First-principles data

Task: estimate the HSE06+D3(BJ) result for Br1 I1 Lu2 S2 [Pmm2, No. 25].
Answer: calculated minimum direct band gap 3.395 eV, harmonic average of the effective mass of holes over crystal directions 0.491 m₀, Hill shear modulus 20.30 GPa, E$_{VRH}$ 49.19 GPa and Hill-averaged Poisson ratio 0.212

Q: What does WC give for K1 N2 Ta1 [I$\bar{4}$2d, No. 122]?
A: The calculated minimum direct band gap is 2.627 eV.
In experiments on K1 N2 Ta1 (Pbca), the band gap is 2.5 eV (powder, diffuse reflectance).

Task: estimate the GGA-PBEsol result for Ag2 Cd1 Se1 Si1 Te3 [Cm, No. 8] (-3.6% (100) biaxial strain, out-of-plane dimension fixed).
Answer: calculated minimum direct band gap 0.538 eV

Q: What does HSE give for Al2 As3 B4 Sb3 [P3m1, No. 156] (with the lattice vectors of Ga$_2$B$_4$As$_3$Sb$_3$)?
A: The calculated minimum direct band gap is 1.048 eV.

Q: What does HSE12 give for PtF2Br2 [Cmmm]?
A: The calculated minimum direct band gap is 2.076 eV.

Q: What does HSE06+D3 give for sulphur [Cmme, No. 67] (2 GPa)?
A: The calculated minimum direct band gap is 1.517 eV.

Task: estimate the GGA-PBEsol result for Hg1 Pb1 S2 [P3m1, No. 156].
Answer: calculated minimum direct band gap 0.572 eV

Q: What does r2SCAN50 give for MgLuAlO4 [Imma] (+2% uniaxial strain along [010])?
A: The calculated minimum direct band gap is 8.311 eV.